At the r2SCAN level, KMnRhS3 in Cmcm, #63 shows a ΔEf of -0.95 eV atom⁻¹.
According to r2SCAN, dyscrasite (Ag3Sb) in Pmm2, #25 has a ΔEf of 0.12 eV atom⁻¹. In experiments on it, the formation enthalpy is 0.841 kJ/mol, or 0.002179 eV/atom (298.15 K, solid-state galvanic cell).
According to r²SCAN+U, Li3Co4O7 in Cm has a ΔEf of -1.58 eV atom⁻¹.
At the r2SCAN level, PbFeO3 in R3, #146 shows a ΔEf of -1.32 eV atom⁻¹.
According to r²SCAN+rVV10, B3O4Cl in P21, #4 has a ΔEf of -2.31 eV atom⁻¹.
According to r²SCAN+rVV10, PtF4 in Cmce has a ΔEf of -1.39 eV atom⁻¹. When PtF4 (Fdd2) is measured, the formation enthalpy is -681.2 kJ/mol (at 298 K, by solution calorimetry).
At the r²SCANh level, Mg3Cd3(BO3)4 in R3 shows a ΔEf of -2.37 eV atom⁻¹.
At the r2SCAN level, BaB2O4 in Pbca shows a ΔEf of -2.88 eV atom⁻¹.
At the r2SCAN level, MnCr3S6 in R3, #146 shows a ΔEf of -0.97 eV atom⁻¹.
At the r2SCAN level, YO(OH) in Pmn21 shows a ΔEf of -2.83 eV atom⁻¹.
At the r²SCAN+D4 level, H2PO2Cl in P1 shows a ΔEf of -1.25 eV atom⁻¹.
According to PBE, ZrF3 in Pm-3m, #221 has a ΔEf of -3.33 eV atom⁻¹. In the lab, ZrF3 (phase not stated) shows a formation enthalpy of -1441.6 kJ/mol.
According to r2SCAN, CsLiF2 in C2/c has a ΔEf of -3.02 eV atom⁻¹.
At the HSE06 level, FeVO4 in F-43m, #216 shows a ΔEf of -2.15 eV atom⁻¹. Experiment gives FeVO4 (P-1) a formation enthalpy of -277.72 kcal/mol (298 K).
According to r2SCAN, LuReC2 in Pnma has a ΔEf of -0.32 eV atom⁻¹.
According to r2SCAN, ScFe4Ga8 in I4/mmm has a ΔEf of -0.22 eV atom⁻¹.